DFT results

Formula	Space group	System	Method	Remark	Result	measured
Ta2NbRu3 (110)	P4/mmm, tetragonal	slab thickness = 4.3 Å	PBE	-	WF 4.34 eV	-
BN (boron nitride)	-	C_{N} defect in a sheet, doped with 11.1% carbon	PBE	-	valence band maximum below the vacuum level 5.38 eV	-
ZrTi2N3 (10-10)	P-3m1, trigonal	slab thickness = 5.3 Å	r2SCAN+rVV10	-	WF 4.16 eV	-
K2GeAs2	C2/c	Se substituting for As, 1 in 12	PET-OMat-S (machine-learned potential)	-	substitution energy -0.80 eV	-
rock-salt zirconium nitride (110)	Fm-3m, cubic	slab thickness = 4.8 Å	PBEsol	-	N(E) within ~0.2 eV of E_F 0.593 states/eV per atom	-
Ti3MoAl2N2	P3m1, trigonal	neutral v_{Mo} defect, periodic cell with 32 atoms	PBE	-	N(E) within ~0.4 eV of E_F 0.500 states/eV per atom	-
NaBiF4	R-3m	(11-20) surface, 6.0 Å film	LDA	-	γ_surf 0.43 J/m²	-
NiSi (nickel monosilicide)	Pmmn, orthorhombic	-	rSCAN	-	calculated band gap E_g 0.00 eV	NiSi (Pnma): band gap = 0 eV (a metal, no gap)
GeSi3C3Sn	P3m1, trigonal	N_{C} defect (next to 3 Si and 1 Sn), 1/12 substitution	PBE	-	substitution energy 0.18 eV	-
ordered Hf0.5Ti0.5MoSi2 (100)	C2/m, monoclinic	slab thickness = 12.5 Å	r2SCAN	-	WF 3.92 eV	-
ordered In0.6Ga0.4As (010)	Cm, monoclinic	slab thickness = 8.5 Å	PBE	-	calculated E_g^dir 0.883 eV	-
Mg2SnSiN4	I-4	(100) surface, 4.7 Å film	PBE+D3	-	EA 3.38 eV	-
HfSn2Se6	C2/m	sheet, 1 layer	LDA	doubtful: it includes the strain energy of another functional's geometry	heat of formation -0.56 eV/atom	-
HfO2 (hafnium oxide)	P4_2/nmc, tetragonal	-	PBE	-	mean atomic volume 11.4 Å^3/atom	HfO2 (P21/c): volume = 11.53 Å³/atom (diffraction)
BaSrCuO2Br	R3m, rhombohedral	-	PBE	-	mean atomic volume 25.4 Å^3/atom	-
zinc-blende indium nitride (110)	-	slab thickness = 7.1 Å	PBE	-	calculated band gap E_g 0.61 eV	bulk InN (zincblende, F-43m): band gap = 0.61 eV (direct)